When BaAu₂BiSb (P4/nmm) is calculated with SOGGA, the density of states within about 0.2 eV of the Fermi level is 0.393 states/eV per atom.

When ZnSe (R-3m) is calculated with GLLB-SC (remark: doubtful), the mean electron mass is 0.22 m_e. In experiments on ZnSe (F-43m), the electron mass is 0.17 m_e.

When VZn₃Pt₅ (Imm2) is calculated with r2SCAN+rVV10 (remark: doubtful: the cells may be in different spin or electronic states, so their differences needn't come from the stated change), the energy of formation is -0.4 eV/atom.

We ran r²SCAN on AlB2-type ZrB₂ and found that its lattice constant a is 3.167 Å and its lattice constant c is 3.552 Å. In the lab, ZrB2 (P6/mmm) shows a = 3.169, c = 3.53 Å (hexagonal).

We ran PBEsol on YLu₃Zn₄P₄O₄ (Pm) and found that its energy of formation is -1.9 eV/atom.

When a substitutional Ag impurity at the Au site (AgAu) in CaAu₂Zn₂Ga₂ (R3̄m) (doped with 25% silver) is calculated with mBEEF, the density of states within about 0.4 eV of the Fermi level is 0.351 states/eV per atom.

We ran r2SCAN+rVV10 on the (110) surface of TaMnFeSn (F-43m) (12.9 Å film) and found that its largest spin moment on one atom is 3.743 μB.

We ran TASK on the (110) surface of ordered CdSe₀.₅Te₀.₅ (I4̄2d) (film thickness 8.9 Å) and found that its computed band gap is 2.5 eV.

When Li substituting for Ag in ScPt2Ag (I4/mmm) (1 in 8) is calculated with HSE06, the substitution energy is -0.7 eV.

We ran HSE06 on the (110) surface of TiNb₂Cu (P4mm) (film thickness 4.6 Å) (remark: doubtful: it includes the strain energy of another functional's geometry) and found that its surface energy is 2.1 J/m2.

When Sc8Se6Te3S3 (P2/m) is calculated with rev-vdW-DF2 (remark: doubtful), the mean electron mass is 0.52 m_e.

When a substitutional Hg impurity at the In site (HgIn) in InGa₂BAs₄ (R3m) (substituted fraction x = 1/4) is calculated with r2SCAN+SOC, the density of states within about 0.4 eV of the Fermi level is 0.089 states/eV per atom.

We ran r²SCAN on a substitutional Sr impurity at the Ba site (SrBa) (site 1 of 2) in Ba₃Fe₂ZnO₉ (P3̄m1) (substituted fraction x = 1/6) and found that its density of states within about 0.4 eV of the Fermi level is 0.256 states/eV per atom, its spin polarisation near the Fermi level is -29.07 %, its net spin moment of the cell is 12.49 μB and its largest spin moment on one atom is 2.692 μB.

When the neutral N vacancy (VN) (next to 3 Hf and 3 Zr) in Hf₆ZrC₃N₄ (C2/m) (42 atoms per supercell) is calculated with r2SCAN+SOC, the density of states within about 0.4 eV of the Fermi level is 0.218 states/eV per atom.

When the (11-20) surface of LiLuTe2 (P-3m1) (6.3 Å film) is calculated with PBEsol, the computed smallest direct gap is 1.305 eV.

We ran r²SCAN on the neutral Zr vacancy (VZr) (next to 3 C) in Zr₃InCN (P3̄m1) (36 atoms per supercell) and found that its mean outward shift of the defect site's first shell of neighbours is 0.165 Å and its largest shift of a host atom is 0.168 Å.

We ran LDA on the neutral P vacancy (VP) in La₃P₂S (P3̄m1) (54 atoms per supercell) and found that its density of states within about 0.4 eV of the Fermi level is 0.350 states/eV per atom.

We ran PBEsol+DMFT on Ni2Co8Pt (C2/m) and found that its computed band gap is 0.0 eV.

When CaAg3Ga3 (P21/m) is calculated with r2SCAN+D4, the volume is 19 Å³/atom.

We ran PBEsol on the (101) surface of MgZr₃Co₂ (P4/mmm) (film thickness 8.8 Å) and found that its density of states within about 0.2 eV of the Fermi level is 1.092 states/eV per atom, its spin polarisation near the Fermi level is -6.00 % and its largest spin moment on one atom is 0.705 μB.

When V2CoNiSi2 (R-3m) is calculated with r²SCAN, the volume is 14 Å³/atom.

When ZrTiTa12W2 (Fm-3) is calculated with EAM (force field), the bulk modulus is 162 GPa.

When a substitutional Sn impurity at the Mg site (SnMg) (next to 3 Mg, 3 Pd and 1 Zn) in Mg₆Pd₂Zn (P3̄m1) (substituted fraction x = 1/24) is calculated with mBEEF, the density of states within about 0.4 eV of the Fermi level is 0.294 states/eV per atom.

We ran optPBE-vdW on the (001) surface of Pd₆Au₅Ag (P2/m) (film thickness 20.6 Å) and found that its density of states within about 0.2 eV of the Fermi level is 0.682 states/eV per atom.